First-principles data

[optB86b-vdW+U] MgZnSSe [R3m, No. 160], (10-10)-plane biaxial strain: -0.8%: strain-induced change in total energy = 0.955 meV per atom, direction-averaged in-plane stress σip (positive for tension) = -0.761 GPa
[PBEsol] FeB-type TiSi [Pnma, No. 62]: Debye temperature from elastic constants = 664.7 K
[HSE06] NiCuSb2 [P-3m1, No. 164], (11-20)-plane biaxial strain: +1%: volume = 18 Å3/atom [observed: unstrained NiCuSb2 (P-3m1): volume = 18.26 Å³/atom (diffraction)]
[PET-OMat-S (machine-learned potential)] BaCu2Sb2 [P4/nmm, No. 129]: formation energy from the elements = -0.5 eV atom⁻¹